Calculated properties

| Compound | Space group | System | Functional | Result | measured |
|---|---|---|---|---|---|
| MoSiC2 | P3m1 | external pressure of 12 GPa | PBEsol | lattice constant a 3.041 Å; lattice constant c 10.86 Å; density 5.654 g/cm³; mean distance to the nearest neighbour 1.896 Å; shortest distance from C to its first shell of neighbours 1.848 Å; longest distance from C to its first shell of neighbours 2.066 Å | - |
| Ni2B (dinickel boride) | I4/mcm | - | PBE | lattice constant a 4.976 Å; lattice constant c 4.266 Å; density 8.062 g/cm³; mean distance to the nearest neighbour 2.133 Å; shortest distance from Ni to its first shell of neighbours 2.134 Å; longest distance from Ni to its first shell of neighbours 2.720 Å | a = 4.991, c = 4.247 Å (XRD), density = 7.9 g/cm³ (CuAl2 type) |
| tantalum niobium selenide TaNb2Se6 | C2/m | biaxially strained by -3% in the (001) plane | PBE+D3(BJ) | lattice constant a 17.36 Å; lattice constant b 3.327 Å; lattice constant c 6.226 Å; density 7.764 g/cm³; mean distance to the nearest neighbour 2.563 Å; shortest distance from Nb to its first shell of neighbours 2.556 Å | - |
| Co-Ag-Cu compound CoAgCu | Imm2 | external pressure of 9 GPa | PBEsol | lattice constant a 2.589 Å; lattice constant b 3.535 Å; lattice constant c 8.044 Å; density 10.39 g/cm³; mean distance to the nearest neighbour 2.525 Å; shortest distance from Cu to its first shell of neighbours 2.492 Å | - |
| ordered Ni2Ge0.5Si0.5 | P-6m2 | - | r²SCAN | lattice constant a 3.925 Å; lattice constant c 4.988 Å; density 8.371 g/cm³; mean distance to the nearest neighbour 2.327 Å | - |
| Hf2ZrS3Se3 | - | 2D form, uniaxially strained by +2% along a shortest lattice vector | PBEsol | lattice constant a 3.737 Å; lattice constant b 18.93 Å; mean distance to the nearest neighbour 2.566 Å; height between the outermost atoms 3.168 Å; shortest distance from Hf to its first shell of neighbours 2.506 Å; longest distance from Hf to its first shell of neighbours 2.663 Å | - |
| TaAsCl | - | 2D form | PBEsol | lattice constant a 3.091 Å; mean distance to the nearest neighbour 2.571 Å; height between the outermost atoms 3.792 Å; shortest distance from As to its first shell of neighbours 2.712 Å; longest distance from As to its first shell of neighbours 2.712 Å | - |
| magnesium iron aluminum arsenide Mg3FeAl9As5 | P-62m | - | PBE | lattice constant a 6.768 Å; lattice constant c 8.147 Å | - |
| manganese iron nickel germanide MnFe2NiGe2 | P3m1 | - | PBEsol | lattice constant a 4.031 Å; lattice constant c 5.011 Å; density 8.726 g/cm³; mean distance to the nearest neighbour 2.372 Å | - |
| ZrP2S6 | Fdd2 | biaxially strained by -1.2% in the (100) plane | PBEsol | lattice constant a 7.977 Å; lattice constant b 11.39 Å; lattice constant c 21.58 Å; density 2.342 g/cm³; mean distance to the nearest neighbour 2.082 Å; shortest distance from Zr to its first shell of neighbours 2.540 Å | - |
| tetragonal lead(II) titanate | P4mm | -0.8% strain applied along the [110] axis | PBEsol | lattice constant a 3.855 Å; lattice constant c 4.260 Å; density 7.948 g/cm³; mean distance to the nearest neighbour 1.993 Å; shortest distance from Ti to its first shell of neighbours 1.770 Å; longest distance from Ti to its first shell of neighbours 1.964 Å | unstrained PbTiO3 (macedonite, tetragonal, P4mm): density = 7.82 g/cm³ (natural mineral); unstrained PbTiO3 (tetragonal perovskite (E2_1), P4mm): a = 3.9, c = 4.14 Å |
| zirconium vanadium selenide ZrVSe4 | Pc | biaxially strained by +1.6% in the (001) plane | PBEsol | lattice constant a 6.341 Å; lattice constant b 6.427 Å; lattice constant c 6.441 Å; density 5.878 g/cm³; mean distance to the nearest neighbour 2.539 Å; shortest distance from Zr to its first shell of neighbours 2.567 Å | - |
| ScInCrO5 | Cmc21 | - | PBE+U | lattice constant a 3.848 Å; lattice constant b 10.26 Å; lattice constant c 10.61 Å | - |
| Tl3AsS3 | R3m | - | PBEsol | lattice constant a 9.446 Å; lattice constant c 6.975 Å; density 7.248 g/cm³; mean distance to the nearest neighbour 2.586 Å; shortest distance from S to its first shell of neighbours 2.270 Å; longest distance from S to its first shell of neighbours 2.270 Å | a = 9.571, c = 6.989 Å (ellisite, hexagonal axes, X-ray diffraction), density = 7.18 g/cm³ (ellisite, calculated from X-ray cell) |
| niobium molybdenum carbide Nb3Mo3C4 | P4mm | - | r²SCAN | lattice constant a 3.133 Å; lattice constant c 12.54 Å; density 8.295 g/cm³; mean distance to the nearest neighbour 2.104 Å; shortest distance from Nb to its first shell of neighbours 2.117 Å; longest distance from Nb to its first shell of neighbours 2.216 Å | - |
| Pb2SnSe2Te | P3m1 | external pressure of 1.5 GPa | PBE | lattice constant a 4.396 Å; lattice constant c 10.77 Å; density 7.546 g/cm³; mean distance to the nearest neighbour 3.072 Å | - |
| ZrCS | C2/m | biaxially strained by -2% in the (001) plane | PBE | lattice constant a 7.863 Å; lattice constant b 3.508 Å; lattice constant c 6.839 Å; density 5.075 g/cm³; mean distance to the nearest neighbour 1.912 Å; shortest distance from Zr to its first shell of neighbours 2.294 Å | - |
| ordered Cs0.5Rb2.5AuGe4 | Pmm2 | biaxially strained by -1.6% in the (001) plane | PBEsol | lattice constant a 6.837 Å; lattice constant b 12.11 Å; lattice constant c 6.127 Å; density 5.024 g/cm³; mean distance to the nearest neighbour 2.874 Å; shortest distance from Cs to its first shell of neighbours 3.508 Å | - |
| ordered Hf0.5Ti0.5Cl3 | P312 | external pressure of 3 GPa | PBE+D3(BJ) | lattice constant a 5.913 Å; lattice constant c 5.626 Å; density 4.280 g/cm³; mean distance to the nearest neighbour 2.444 Å | - |
| ferroelectric LiTaO3 | R3c | +1% biaxial strain in the (0001) plane | PBE | lattice constant a 5.245 Å; lattice constant c 13.85 Å; density 7.124 g/cm³; mean distance to the nearest neighbour 1.965 Å; shortest distance from Li to its first shell of neighbours 2.096 Å; longest distance from Li to its first shell of neighbours 2.325 Å | unstrained LiTaO3 (3m, R3c): density = 7.45 g/cm³ (single crystal); unstrained LiTaO3 (R3c): a = 5.154, c = 13.781 Å (single crystal, 298 K, congruent composition) |
| LaIrSi3 | I4mm | -3% biaxial strain in the (001) plane | r²SCAN | lattice constant a 4.159 Å; lattice constant c 10.09 Å; density 7.910 g/cm³; mean distance to the nearest neighbour 2.511 Å; shortest distance from Ir to its first shell of neighbours 2.366 Å; longest distance from Ir to its first shell of neighbours 2.399 Å | unstrained LaIrSi3 (BaNiSn3-type tetragonal, I4mm): a = 4.278, c = 9.831 Å (300 K, powder neutron diffraction) |
| ordered In0.75Ga0.25Te0.5Se0.5 | P3m1 | biaxially strained by +2% in the (0001) plane | PBE+D3(BJ) | lattice constant a 4.212 Å; lattice constant c 16.46 Å; density 5.431 g/cm³; mean distance to the nearest neighbour 2.702 Å; shortest distance from Ga to its first shell of neighbours 2.623 Å; longest distance from Ga to its first shell of neighbours 2.719 Å | - |
| Ti-Sn compound Ti3Sn | Pm-3m | - | PBE | lattice constant a 4.164 Å; density 6.034 g/cm³; mean distance to the nearest neighbour 2.944 Å; shortest distance from Ti to its first shell of neighbours 2.944 Å; longest distance from Ti to its first shell of neighbours 2.944 Å | Ti3Sn (P63/mmc): density = 6 g/cm³ |
| lanthanum tantalum oxide LaTa3O9 | C2/m | - | PBEsol | lattice constant a 16.64 Å; lattice constant b 5.541 Å; lattice constant c 9.673 Å; density 7.511 g/cm³; mean distance to the nearest neighbour 2.001 Å; β of the conventional cell 125.0 ° | - |
| ordered Ge0.5Si0.5O2 | P321 | - | PBEsol | lattice constant a 5.114 Å; density 2.711 g/cm³ | - |
| Mo2CoNiSi2 | R-3m | +1% biaxial strain in the (0001) plane | PBEsol | lattice constant a 4.014 Å; lattice constant c 18.50 Å; density 7.058 g/cm³; mean distance to the nearest neighbour 2.359 Å; shortest distance from Co to its first shell of neighbours 2.370 Å; longest distance from Co to its first shell of neighbours 2.431 Å | - |
| titanium niobium nitride Ti3NbN4 | R-3m | biaxially strained by +3% in the (0001) plane | PBEsol | lattice constant a 3.085 Å; lattice constant c 57.85 Å; density 6.114 g/cm³; mean distance to the nearest neighbour 2.140 Å; shortest distance from Nb to its first shell of neighbours 2.196 Å; longest distance from Nb to its first shell of neighbours 2.201 Å | - |
| CsCl-type rhodium aluminide | - | external pressure of 2.5 GPa | PBEsol | lattice constant a 2.961 Å; density 8.309 g/cm³; mean distance to the nearest neighbour 2.564 Å; shortest distance from Rh to its first shell of neighbours 2.564 Å; longest distance from Rh to its first shell of neighbours 2.564 Å; change in volume -1.131 % | RhAl (CsCl type, Pm-3m) at ambient pressure: a = 2.98 Å; RhAl (Pm-3m) at ambient pressure: density = 8.1 g/cm³ (X-ray) |
| gadolinium silver sulfide Gd5AgS8 | I-4 | - | PBE+U | lattice constant a 8.413 Å; lattice constant c 8.467 Å | - |
| indium gallium aluminum nitride InGaAlN3 | P3m1 | biaxially strained by -1.5% in the (0001) plane | PBE | lattice constant a 3.242 Å; lattice constant c 8.216 Å; density 5.628 g/cm³; mean distance to the nearest neighbour 1.958 Å; shortest distance from Ga to its first shell of neighbours 1.972 Å; longest distance from Ga to its first shell of neighbours 1.986 Å | - |
| pseudobrookite-type magnesium dititanate | - | biaxially strained by -1% in the (001) plane | PBE | lattice constant a 3.716 Å; lattice constant b 9.717 Å; lattice constant c 10.21 Å; density 3.605 g/cm³; mean distance to the nearest neighbour 1.888 Å; shortest distance from Mg to its first shell of neighbours 2.012 Å | MgTi2O5 (Cmcm): a = 3.739, b = 9.719, c = 10.016 Å (powder XRD, on the paper's own axes); unstrained MgTi2O5 (Cmcm): density = 3.66 g/cm³ (theoretical full density) |
| ordered ZnSn0.5Ge0.5O3 | R3 | biaxially strained by -2% in the (0001) plane | PBE | lattice constant a 5.110 Å; lattice constant c 14.31 Å; density 6.434 g/cm³; mean distance to the nearest neighbour 1.957 Å; shortest distance from Zn to its first shell of neighbours 2.002 Å; longest distance from Zn to its first shell of neighbours 2.263 Å | - |